K2TiBr4I2 in C2/m, (001) surface, 12.5 Å film by MS0 => electron affinity 4.42 eV
hexagonal MoIr<sub>6</sub>Rh in P-6m2 by MS-B86bl => density of states within about 0.4 eV of the Fermi level 0.973 states/eV per atom
NiAuSnSb, film with its surfaces parallel to the (11-20) planes, around 10 Å in thickness, indices relative to the ordered structure's axes, outermost Sn exchanged for In by SG4 => work function 4.41 eV
(10-11) rhombohedral Ir<sub>4</sub>Rh surface in R-3m, 4.7-Å-thick slab by mBEEF => density of states within about 0.2 eV of the Fermi level 1.455 states/eV per atom
CaOF in C2/m, N substituting for O, 25% N by DFT (PBEsol) (remark: doubtful) => theoretical widest gap near the Fermi level 1.921 eV
triclinic BeCd<sub>3</sub>Zn<sub>2</sub>Te<sub>6</sub> in P1 by DD-r2SCANH => theoretical widest gap near the Fermi level 2.277 eV, theoretical gap between filled and empty levels 2.277 eV
(10-10) hexagonal Y<sub>2</sub>Ir<sub>3</sub>Ga surface in P6<sub>3</sub>/mmc, 4.7-Å-thick slab by PET-MAD-S 1.6 (machine-learned potential) => surface energy 1.98 J/m2
cubic VRh<sub>3</sub> in Pm-3m, Au<sub>Rh</sub> center, substituted fraction x = 1/24 by HSE06 hybrid DFT => substitution energy 1.14 eV
tetragonal FeCu<sub>4</sub>S<sub>4</sub> in I-42m by rMS-RPBEl => net magnetic moment 0.44 μB/atom
monoclinic In<sub>5</sub>Al<sub>3</sub>P<sub>8</sub> in Cm, N<sub>P</sub> center (site 1 of 8), substituted fraction x = 1/16 by HSE06 hybrid DFT => theoretical widest gap near the Fermi level 1.204 eV, theoretical gap between filled and empty levels 1.204 eV
(001) monoclinic MgIrO<sub>4</sub> surface in P2<sub>1</sub>/c, 10.0-Å-thick slab by DFT-LDA => work function 5.72 eV
(010) monoclinic Sr<sub>2</sub>GeNAs surface in P2<sub>1</sub>/m, 5.9-Å-thick slab by DFT (PBEsol) => electron affinity 2.60 eV
(11-20) trigonal Zr<sub>3</sub>VIn<sub>2</sub>C<sub>2</sub> surface in P3m1, 4.9-Å-thick slab by r2SCAN meta-GGA => work function 3.53 eV
tetragonal PTO in P4mm, P<sub>Ti</sub> center, substituted fraction x = 1/8 by r2SCAN meta-GGA => substitution energy 5.61 eV
α-arsenic tritelluride, Mo<sub>As</sub> center (6-fold site), Mo doping level: 8.33% by rev-vdW-DF2 => net spin moment of the cell 3.002 μB, largest spin moment on one atom 1.929 μB
tetragonal Fe<sub>7</sub>Co in I4/mmm by PBEsol+DMFT => largest lasting moment of a d shell in the paramagnet 1.833 μB, largest instantaneous moment of a d shell 2.361 μB
(010) orthorhombic Ca<sub>2</sub>PdCuAl<sub>4</sub> surface in Amm2, 8.3-Å-thick slab by DFT (PBEsol) => work function 3.80 eV
ScAl2N3 in P3m1, neutral N vacancy (site 4 of 6), 48-atom cell by r2SCAN meta-GGA (remark: doubtful: the moment doesn't fit the electron count, so bands are partly filled on this k-mesh) => theoretical widest gap near the Fermi level 1.356 eV, theoretical gap between filled and empty levels 0.000 eV
Ti4SnBiN2 in P-6m2, As substituting for Bi, 1 in 4 by HSE06 hybrid DFT => density of states within about 0.4 eV of the Fermi level 0.408 states/eV per atom
Ni6SiS2 in I4mm, neutral B interstitial, 36-atom cell by DFT-LDA => density of states within about 0.4 eV of the Fermi level 0.578 states/eV per atom
tetragonal HfNi<sub>2</sub>Si<sub>2</sub> in I4/mmm, Cu<sub>Si</sub> center, substituted fraction x = 1/10 by DFT (PBEsol) => substitution energy 1.94 eV
rock-salt gallium(II) telluride, In<sub>Ga</sub> center, substituted fraction x = 1/27 by DFT (PBEsol) (remark: doubtful) => density of states within about 0.4 eV of the Fermi level 0.452 states/eV per atom
In4Al4As3Sb5 in Fmm2 by DD-r2SCANH => theoretical widest gap near the Fermi level 1.038 eV, theoretical gap between filled and empty levels 1.038 eV
4H-tin(IV) sulfide in P6<sub>3</sub>mc, Ca<sub>Sn</sub> center, substituted fraction x = 1/8 by rVV10 => theoretical widest gap near the Fermi level 0.427 eV, theoretical gap between filled and empty levels 0.000 eV; vs expt.: undoped SnS2 (4-layer polytype, P63mc): band gap 2.22 eV (optical absorption)
zinc(II) selenide, C<sub>Se</sub> center, C doping level: 12.5% by DD-r2SCANH (remark: doubtful: the moment doesn't fit the electron count, so bands are partly filled on this k-mesh) => theoretical widest gap near the Fermi level 2.066 eV, theoretical gap between filled and empty levels 0.000 eV, net spin moment of the cell 0.750 μB, largest spin moment on one atom 0.287 μB; vs expt.: undoped ZnSe (F-43m): band gap 2.7 eV (bulk)
(100) orthorhombic ZrNbSb surface in Pnma, 14.7-Å-thick slab by MACE-MPA-0 (machine-learned potential) => surface energy 1.86 J/m2
(11-20) hexagonal FeNiGe surface, 8.0-Å-thick slab by optB88-vdW (remark: not the ground state) => net magnetic moment 0.87 μB/atom
orthorhombic Cd<sub>2</sub>HgO<sub>3</sub> in Imm2 by DFT-LDA => volume 16.3 Å³/atom
cubic Mn<sub>2</sub>AuS<sub>4</sub> in Fd-3m, neutral Au<sub>S</sub> center, cell size N<sub>atoms</sub> = 28 by DFT (PBEsol) => mean outward shift of the defect site's first shell of neighbours 0.217 Å, largest shift of a host atom 0.481 Å
(111) cubic Ni<sub>2</sub>As surface in Fm-3m, 15.6-Å-thick slab by DFT (PBEsol) => work function 4.79 eV
monoclinic HfVO<sub>4</sub> in P2/c, neutral Li<sub>i</sub> center, cell size N<sub>atoms</sub> = 24 by HSE06 hybrid DFT (remark: doubtful) => theoretical widest gap near the Fermi level 1.269 eV
(100) monoclinic potassium carbodiimide surface in C2/m, 5.4-Å-thick slab by HISS => electron affinity 0.43 eV